First-principles data

| formula | space group | case | measured | functional | remark | result |
|---|---|---|---|---|---|---|
| NbSiC2 | P3m1 | - | - | PET-OMat-S (machine-learned potential) | - | lowest zone-centre optic mode frequency (negative when imaginary) 29.83 cm⁻¹ |
| KLiTa2O6 | R3 | - | - | CHGNet 0.3.0 (machine-learned potential) | - | mean atomic volume 13 Å^3/atom |
| rhombohedral Li2NbSbO6 | R3, #146 | - | - | HSE06@PBE | - | calculated E_gap 4.7 eV |
| orthorhombic WMo | Cmmm, #65 | -1% biaxial strain in the (100) plane | - | PBEsol | - | longest W bond length in the first coordination shell 2.714 Å; out-of-plane strain ε⊥ for the (100) orientation 0.742 % |
| rhombohedral Li2NbBiO6 | R3, #146 | - | - | HSE06@PBE | - | calculated E_gap 2.8 eV |
| monoclinic Ni4In3Al3 | P2/m, #10 | +2.4% uniaxial strain along [100] | - | PBE | - | cell parameter a 5.296 Å; unit-cell parameter b 4.175 Å; lattice constant c 7.351 Å; ρ 6.746 g/cm³; mean nearest-neighbor separation 2.488 Å; min. Ni–1NN distance 2.406 Å |
| Zn3STe2 | P3m1 | - | - | PBE | - | calculated minimum direct energy gap 0.461 eV |
| orthorhombic Nb2CN | Pmm2, #25 | -2% biaxial strain in the (100) plane | - | SevenNet-l3i5 (machine-learned potential) | - | strain energy 15.71 meV per atom; average in-plane stress (tensile positive) -11.20 GPa |
| trigonal Ge4SiC3 | P3m1, #156 | - | - | PET-OMAD-S (machine-learned potential) | - | mean atomic volume 14 Å^3/atom |
| trigonal SnSi4C5 | P3m1, #156 | - | - | PBE | - | transverse wave speed cT in a polycrystalline solid 6.003 km/s; elastic Debye temperature θD 869.3 K |
| YSi2TaO8 | I-4m2 | - | - | PBEsol | - | mean atomic volume 11 Å^3/atom |
| monoclinic Mg2CdZnO4 | Pm, #6 | +1.6% biaxial strain in the (001) plane | - | WC | - | calculated minimum direct energy gap 1.146 eV |
| monoclinic ScIn3Al2N6 | Cm, #8 | - | - | PBEsol | - | harmonic average of the effective mass of holes over crystal directions 1.179 m0 |
| WMoS4 | - | two-dimensional structure | - | PBEsol | doubtful: the gap is so narrow that the bands may be crossed or inverted | calculated E_gap 0.0 eV |
| orthorhombic SnSiO4 | P2_12_12, #18 | - | - | HSE06@PBE | - | calculated minimum direct energy gap 4.360 eV |
| orthorhombic FeIrNi2 | Pmm2, #25 | - | - | MACE-MPA-0 (machine-learned potential) | - | mean atomic volume 12 Å^3/atom |
| α-quartz silica | - | +2% biaxial strain in the (0001) plane, other dimensions held | unstrained SiO2 (P3221): highest zone-centre phonon 1157 cm⁻¹ (1.5 K, infrared reflectivity fit) | PBEsol | without LO-TO splitting | highest Γ-point phonon frequency 1148 cm⁻¹ |
| wurtzite boron phosphide | - | - | BP (phase not stated): band gap 2.1 eV (indirect, approximate) | LDA | - | calculated E_gap 0.8 eV |
| GeTiO4 | F-43m | - | - | r²SCAN | - | calculated minimum direct energy gap 4.941 eV |
| tetragonal ScTaPtZn | P4mm, #99 | - | - | r²SCAN | - | cell parameter a 3.273 Å; lattice constant c 6.387 Å; ρ 11.80 g/cm³; mean nearest-neighbor separation 2.787 Å |
| rhombohedral lithium bismuthate | R-3c, #167 | - | - | PBEsol | - | average electron effective mass 0.52 m0 |
| tetragonal CdSnO2 | P4/mmm, #123 | - | - | RPBE | doubtful: it includes the strain energy of another functional's geometry | ΔHf -0.7 eV/atom |
| cubic BST50 | Fm-3m, #225 | - | - | PBEsol | - | average electron effective mass 0.55 m0 |
| tetragonal Cs2ZrF4Br2 | P4/mmm, #123 | +2% uniaxial strain along [001] | - | PET-MAD-S 1.6 (machine-learned potential) | - | strain energy 0.572 meV per atom; uniaxial normal stress (compression negative) 0.363 GPa |